compound, space group, case, theory, result, experiment
LaMgNi2Ga2, P-3m1, -, DFT (r2SCAN), a 4.201 Å; lattice constant c 7.067 Å; theoretical density 6.456 g/cc; mean NN distance 2.606 Å; shortest bond length from Ga to its first coordination sphere 2.455 Å; longest Ga bond length in the first coordination shell 2.468 Å, -
orthorhombic ZnGeN2, Pna21, -, DFT (PBEsol), minimum optical phonon frequency ω_min at the Γ point (imaginary modes negative) 126.4 cm⁻¹; one-third of the trace of the high-frequency dielectric tensor 6.061; zero-frequency electronic refractive index (directional average) 2.462, "ZnGeN2 (Pna21): refractive index = 2.46 (film, at 632.8 nm, along c, ellipsometry)"
NbZr2SiC4, P3m1, -, DFT (r2SCAN), D(E) averaged from about 0.2 eV below to about 0.2 eV above EF 0.379 states/eV per atom, -
TaGeP, P4/nmm, -, r2SCAN+SOC, average volume per atom 15.9 Å³/atom, -
MgZnGeS4, I-4, -, DFT (r2SCAN), minimum optical phonon frequency ω_min at the Γ point (imaginary modes negative) 108.3 cm⁻¹; one-third of the trace of the high-frequency dielectric tensor 5.032; zero-frequency electronic refractive index (directional average) 2.243; extraordinary minus ordinary refractive index 0.079, -
RbSrAs, P4/nmm, -, hybrid DFT (HSE06), theoretical VBM–CBM gap 1.46 eV, -
In5N2P2As, R3m, -, HSEsol, theoretical VBM–CBM gap 0.00 eV, -
RhPd5, P4/mmm, "-3% biaxial strain in the (100) plane, other dimensions held", r2SCAN+D3(BJ)-ATM, D(E) averaged from about 0.2 eV below to about 0.2 eV above EF 1.753 states/eV per atom; energy relative to the unstrained structure 41.28 meV per atom; average in-plane stress (tensile positive) -16.50 GPa, -
wurtzite CdO, -, -, SOGGA, average volume per atom 16.2 Å³/atom, CdO (Fm-3m): volume = 12.95 Å³/atom (diffraction)
ScZrCu4Ga2, P-6m2, -, MACE-MPA-0 (machine-learned potential), Hill shear modulus 54.25 GPa; E_VRH 141.1 GPa; second-order elastic constant C11 194.4 GPa; second-order elastic constant C12 101.0 GPa; second-order elastic constant C13 66.63 GPa; second-order elastic constant C33 203.3 GPa, -
SnZnTe2, P3m1, -, DFT (LDA), Hill shear modulus 12.17 GPa; E_VRH 31.80 GPa; second-order elastic constant C11 63.35 GPa; second-order elastic constant C12 28.16 GPa; second-order elastic constant C13 13.62 GPa; second-order elastic constant C33 31.03 GPa, -
Pd2AgCu3, P4/mmm, -, DFT (LDA), E_form -0.07 eV/atom, -
KAlSbH, R3m, -1% biaxial strain in the (0001) plane, hybrid DFT (HSE06), "theoretical direct gap Eg,dir 2.763 eV", -
BiGaO3, Cm, at 3 GPa, hybrid DFT (HSE06), "theoretical direct gap Eg,dir 4.002 eV", -
Nb6CN2, P-31m, -, DFT (PBEsol), D(E) averaged from about 0.2 eV below to about 0.2 eV above EF 0.362 states/eV per atom; Hill shear modulus 127.7 GPa; E_VRH 331.0 GPa; second-order elastic constant C11 435.9 GPa; second-order elastic constant C12 181.4 GPa; second-order elastic constant C13 189.7 GPa, -
PdAu, R-3m, -, DFT (PBEsol), D(E) averaged from about 0.4 eV below to about 0.4 eV above EF 0.852 states/eV per atom; highest zone-center phonon frequency of the computed cell 199.8 cm⁻¹, -